First-principles data

When an ultrathin sheet of MgBr2 (magnesium bromide) is calculated with HSE06, the calculated minimum direct band gap is 6.114 eV.
When AlCu2Ru (Fm-3m) is calculated with MACE-MPA-0 (machine-learned potential), the single-crystal elastic constant C11 is 172.7 GPa, the single-crystal elastic constant C12 is 184.4 GPa and the single-crystal elastic constant C44 is 108.8 GPa.
We ran Stillinger-Weber (force field) on Cd3HgTe6Zn2 (P3m1) and found that its V/N is 31.9 Å3/atom.
When LuAlO3 (LuAP) (R3c) (+1.6% biaxial strain in the (0001) plane) is calculated with PBEsol (remark: without LO-TO splitting), the highest optical phonon frequency at Γ is 720 cm⁻¹.
When rutile tin dioxide (P42/mnm) (+2% biaxial strain in the (001) plane) is calculated with MACE-MPA-0+D3(BJ) (machine-learned potential), the V/N is 12.6 Å3/atom. Measurements on unstrained SnO2 (P42/mnm) find a volume of 11.92 Å³/atom (diffraction).
When Co3Cs2F12Li (C2/m) is calculated with PBE+U, the magnetic moment is 0.22 μB per atom.
When HfZr3N4 (Pm-3m) is calculated with MACE-MPA-0 (machine-learned potential), the aggregate compressional wave velocity VP is 6.979 km s⁻¹, the S-wave velocity of the polycrystalline material is 3.785 km s⁻¹ and the elastic Debye temperature θD is 547.9 K.
We ran HSE06@PBE on cubic gallium nitride (at 8 GPa) and found that its calculated minimum direct band gap is 3.338 eV. When GaN (zincblende, F-43m) at ambient pressure is measured, the band gap is 3.3 eV (0 K, direct).
We ran rev-vdW-DF2 on HfS6SnZr (P3m1) and found that its electron band mass is 0.52 mₑ.
When AgCuS (silver copper sulfide) (Pnma) (+0.5% uniaxial strain along [010]) is calculated with PBE, the calculated band gap is 0.60 eV. In experiments on unstrained AgCuS (room-temperature orthorhombic (beta), Cmc21), the band gap is 1.25 eV (powder, 300 K, diffuse reflectance).
When ordered Mg0.75Zn0.25S0.25Se0.75 (R3m) is calculated with PBE, the ΔHf is -1.14 eV per atom.
When ordered SrZr0.5Ti0.5O3 (I4/m) (+1.5% biaxial strain in the (110) plane) is calculated with PBEsol, the calculated minimum direct band gap is 2.511 eV.
We ran SevenNet-l3i5 (machine-learned potential) on Ni3PtSi4 (Pmc21) and found that its V/N is 12.9 Å3/atom.
We ran PBEsol on MoNbSi8W2 (Cmmm) (-3% biaxial strain in the (100) plane) and found that its E_strain is 47.52 meV atom⁻¹ and its average in-plane stress (tensile positive) is -19.95 GPa.
When Bi5Pb (P-62m) is calculated with PBE+D3 (remark: doubtful), the D(E) averaged from about 0.2 eV below to about 0.2 eV above EF is 0.556 states/eV per atom.
We ran WC on Si4Ti3V (Pmmm) (+1.5% biaxial strain in the (010) plane) (remark: doubtful: the average over energy may be far from the value at the Fermi level itself, and can even change the other way) and found that its D(E) averaged from about 0.2 eV below to about 0.2 eV above EF is 0.676 states/eV per atom.
When GeSnO4 (P-4m2) is calculated with PBE, the ΔHf is -1.36 eV per atom.
When Ca2K3O6Sb (Fddd) (+1.12% shear strain between [001] and [010]) is calculated with PBEsol, the mean nearest-neighbour distance is 2.242 Å, the shortest center-to-vertex distance in the K coordination polyhedron is 2.596 Å and the longest K bond length in the first coordination shell is 2.850 Å.
When Ba2O6PbZr (P4/mmm) (P4/mmm order with 67% unlike pairs) is calculated with PET-OMAD-S (machine-learned potential), the V/N is 15.2 Å3/atom.
When BP2Sc (P-3m1) (-0.75% uniaxial strain along [0001]) is calculated with LDA, the calculated band gap is 0.00 eV.
We ran PBE on AsPb4 (I4/mmm) and found that its ρ_calc is 10.06 g/cm³, its length of lattice vector a is 3.709 Å, its length of lattice vector c is 21.70 Å and its first-shell ⟨d⟩ at the Pb site is 3.490 Å.
When MgYLuGe2 (Cmmm) is calculated with PBEsol, the V/N is 21.1 Å3/atom.
We ran r2SCAN on WZ gallium arsenide and found that its V/N is 22.9 Å3/atom. Measurements on GaAs (F-43m) find a volume of 22.59 Å³/atom (diffraction).
When AlB3N4 (C2/m) (-1% biaxial strain in the (001) plane) is calculated with r2SCAN+rVV10, the average in-plane stress (tensile positive) is -6.997 GPa.
We ran PBEsol on L10 CoPt (P4/mmm) and found that its ρ_calc is 16.33 g/cm³, its mean nearest-neighbour distance is 2.622 Å, its length of lattice vector a is 2.657 Å, its length of lattice vector c is 3.658 Å and its minimum pair distance r_min around Pt sites is 2.622 Å. When it is measured, a = 2.691, c = 3.684 Å (diffraction). When CoPt (phase not stated) is measured, the density is 15.7 g/cm³ (X-ray density).
We ran PBEsol on Cs2AgInCl6 double perovskite (Fm-3m) (+1.5% biaxial strain in the (001) plane) and found that its calculated band gap is 0.73 eV.
We ran r2SCAN+D3(BJ)-ATM on Sc2InAlO6 (R3) and found that its directionally averaged hole effective mass (harmonic mean) is 1.672 mₑ.
We ran MACE-MPA-0 (machine-learned potential) on Br3Cs2I3Zr (R3m) (+3% biaxial strain in the (0001) plane, other dimensions held) and found that its E_strain is 3.535 meV atom⁻¹ and its average in-plane stress (tensile positive) is 0.379 GPa.
We ran MS2 on B2 LaZn (remark: doubtful: it includes the strain energy of another functional's geometry) and found that its ΔHf is -0.28 eV per atom. In the lab, it shows a formation enthalpy of -0.3109 eV/atom (powder, 298 K, solution calorimetry in liquid tin).
When an ultrathin sheet of ordered W0.5Mo0.5SSe (+0.75% biaxial strain in its plane) is calculated with revTPSS, the ionisation energy is 5.58 eV.
We ran HSE06 on ordered Sn0.125Si0.875 (Pm) and found that its calculated minimum direct band gap is 0.631 eV.
We ran rev-vdW-DF2 on O6Pb2ScTa (Amm2) (+3.6% biaxial strain in the (010) plane, other dimensions held) and found that its calculated minimum direct band gap is 3.091 eV.